hybrid DFT (HSE06) gives TlI<sub>5</sub> (P-1) a calculated minimum direct band gap of 1.38 eV.
hybrid DFT (HSE06) gives RbIBr2 (Pnma) a calculated minimum direct band gap of 3.05 eV.
hybrid DFT (HSE06) gives NaSeO<sub>2</sub>F (Cc) a calculated minimum direct band gap of 4.54 eV.
r²SCAN+U predicts that gamma-LiFeO<sub>2</sub> has a calculated minimum direct band gap of 2.58 eV.
hybrid DFT (HSE06) gives AlPaTiO6 (P312) a calculated minimum direct band gap of 4.65 eV.
hybrid DFT (HSE06) gives Li<sub>2</sub>TaSbO<sub>6</sub> (P-1) a calculated minimum direct band gap of 5.11 eV.
hybrid DFT (HSE06) predicts that GeSi<sub>2</sub>O<sub>6</sub> (P4<sub>2</sub>/mnm) has a calculated minimum direct band gap of 5.93 eV.
hybrid DFT (HSE06) gives Rb<sub>3</sub>YF<sub>6</sub> (I4/mmm) a calculated minimum direct band gap of 7.04 eV, a calculated density of 3.13 g/cm³ and an energy relative to the most stable decomposition products of 90 meV atom⁻¹.
hybrid DFT (HSE06) gives InGeTe3 (R-3) a calculated minimum direct band gap of 1.28 eV.
hybrid DFT (HSE06) gives monoclinic I2 K1 O6 Rb1 (No. 14) a calculated minimum direct band gap of 5.58 eV.
hybrid DFT (HSE06) gives K<sub>2</sub>RuSnH<sub>6</sub> (Fm-3m) a calculated minimum direct band gap of 1.27 eV, a calculated energy gap including spin-orbit interaction of 1.16 eV, a calculated density of 3.94 g/cm³ and an energy relative to the most stable decomposition products of 225 meV atom⁻¹.
hybrid DFT (HSE06) gives CaZnBeN<sub>2</sub> (Fmmm) a calculated minimum direct band gap of 3.27 eV.
hybrid DFT (HSE06) gives Bi3O2S3 (I4/mmm) a calculated minimum direct band gap of 0.84 eV.
hybrid DFT (HSE06) predicts that Hg2Sb4O5Br4 (P21/c) has a calculated minimum direct band gap of 3.24 eV.
hybrid DFT (HSE06) predicts that InAlTeO<sub>6</sub> (P312) has a calculated minimum direct band gap of 3.99 eV.
hybrid DFT (HSE06) gives In3AsTe2I2 (P3m1) a calculated minimum direct band gap of 1.22 eV.
hybrid DFT (HSE06) predicts that LiAlCl<sub>4</sub> (Pc) has a calculated minimum direct band gap of 7.26 eV.
hybrid DFT (HSE06) predicts that CsSH (I4/m) has a calculated minimum direct band gap of 4.56 eV.
hybrid DFT (HSE06) predicts that NaTiSbO<sub>5</sub> (Cc) has a calculated minimum direct band gap of 4.09 eV.
hybrid DFT (HSE06) predicts that LiAgSn2Te3 (R3m) has a calculated minimum direct band gap of 0.84 eV.
Measurements on K6CdTe4 (P63mc) find a band gap of 2.51 eV (powder, optical). r²SCAN+rVV10 gives K<sub>6</sub>CdTe<sub>4</sub> (P6<sub>3</sub>mc) a calculated minimum direct band gap of 1.91 eV.
hybrid DFT (HSE06) gives TaSe<sub>2</sub>Cl<sub>2</sub> (C2/m) a calculated minimum direct band gap of 1.27 eV.
hybrid DFT (HSE06) gives BaTa<sub>2</sub>S<sub>4</sub> (Pmm2) a calculated minimum direct band gap of 1.25 eV.
hybrid DFT (HSE06) gives LaTi<sub>2</sub>O<sub>5</sub>F (Pnma) a calculated minimum direct band gap of 4.46 eV.
hybrid DFT (HSE06) gives Rb2Ti2O5 (C2/m) a calculated minimum direct band gap of 5.27 eV, a calculated density of 3.84 g/cm³ and an energy relative to the most stable decomposition products of -17 meV atom⁻¹.
hybrid DFT (HSE06) predicts that BaLa<sub>2</sub>SiN<sub>4</sub> (I-42d) has a calculated minimum direct band gap of 2.29 eV.
In experiments on Pb2GeS4 (α, monoclinic, P21/c), the band gap is 2.29 eV. r²SCAN+rVV10 predicts that Pb<sub>2</sub>GeS<sub>4</sub> (C2/c) has a calculated minimum direct band gap of 0.87 eV.
r²SCAN+rVV10 predicts that NaAu<sub>3</sub>S<sub>2</sub> (P-3m1) has a calculated minimum direct band gap of 1.64 eV.
hybrid DFT (HSE06) predicts that Lu<sub>3</sub>Al<sub>5</sub>C<sub>6</sub> (P31m) has a calculated minimum direct band gap of 1.98 eV.
hybrid DFT (HSE06) gives HfPI (Pmmn) a calculated minimum direct band gap of 0.92 eV.
hybrid DFT (HSE06) gives KLaCd<sub>2</sub>O<sub>4</sub> (P-3m1) a calculated minimum direct band gap of 2.58 eV.
hybrid DFT (HSE06) predicts that Na<sub>2</sub>TlAgF<sub>6</sub> (R3) has a calculated minimum direct band gap of 3.55 eV, a calculated density of 5.15 g/cm³ and an energy relative to the most stable decomposition products of 0 meV atom⁻¹.